Computed values

WMoTeSe3 in Pmn21, temperature: 600, bands: hse06, carriers: electrons, doping: 19 by strained cells' stresses (r²SCAN+rVV10) -> longitudinal elastic constant c<sub>l</sub> (input to AMSET) 93 GPa
SrOs2O6 in P-31m by r2SCAN meta-GGA -> maximum local magnetic moment 1.19 μ_B, spontaneous magnetization 0.00 T, energy by which FM order is favored over the best competing order -249 meV per magnetic atom
BaPt2Au in R-3m, (01-18) surface by r2SCAN meta-GGA -> surface energy σ 0.8 J/m²
In<sub>8</sub>As<sub>2</sub>Se<sub>9</sub> in P3 by r²SCAN+rVV10 -> ρ<sub>calc</sub> 4.91 g/cc, formation energy with respect to competing phases 50 meV atom⁻¹, cohesive energy per atom 3.27 eV/atom
GaAl3As4 in P3m1 by r2SCAN meta-GGA -> ΔH<sub>f</sub> -0.6 eV/atom
ZnAlSbTe in R3m, compare: mixture by LDA against the same mixture relaxed again -> E(compound) − E(competing-phase mixture) in DFT-LDA 8 meV atom⁻¹
Sr<sub>3</sub>YO<sub>4</sub> in C2/m by r²SCAN+rVV10 -> ρ<sub>calc</sub> 5.44 g/cc, formation energy with respect to competing phases 84 meV atom⁻¹, cohesive energy per atom 5.75 eV/atom, D(E<sub>F</sub>) 0.19 per eV per atom
NaNbO<sub>2</sub> in P6<sub>3</sub>/mmc by r2SCAN meta-GGA -> ρ<sub>calc</sub> 5.64 g/cc, formation energy with respect to competing phases -88 meV atom⁻¹, cohesive energy per atom 5.76 eV/atom
CoBe<sub>6</sub> in R-3 by r2SCAN meta-GGA -> maximum local magnetic moment 0.94 μ_B, spontaneous magnetization 0.21 T, magnitude of the spin polarisation P at the Fermi energy 2 %, energy by which FM order is favored over the best competing order 12.1 meV per magnetic atom
ZnInNS in R3m, temperature: 300, grain: 20 by r²SCAN+rVV10 -> LTC in the direction of easiest heat flow at room temperature from the phonon Boltzmann equation at the r2SCAN level 34.20 W/(m·K), isotopically pure average lattice thermal conductivity at room temperature (r2SCAN, BTE) 30.30 W/(m·K), fractional four-phonon contribution to the inverse lifetime of heat-carrying phonons at room temperature from Boltzmann transport theory at the r2SCAN level 13.9 %, phonon mean free path at which the normalized cumulative κ<sub>L</sub> reaches 0.5 (BTE with r2SCAN, T = 300 K) 168.8 nm, BTE-calculated LTC along the a axis at room temperature using r2SCAN 34.20 W/(m·K), lattice contribution to the thermal conductivity along b at room temperature (Boltzmann transport, r2SCAN meta-GGA) 34.20 W/(m·K)
HPC-Bi<sub>2</sub>O<sub>3</sub> by r²SCANh -> V/N 15 Å^3/atom [observed: Bi2O3 (P-421c): volume 16.91 Å³/atom (diffraction)]
GdBiFe<sub>2</sub>O<sub>6</sub> in Pm by r2SCAN meta-GGA -> magnetic moment 0.0 μB/atom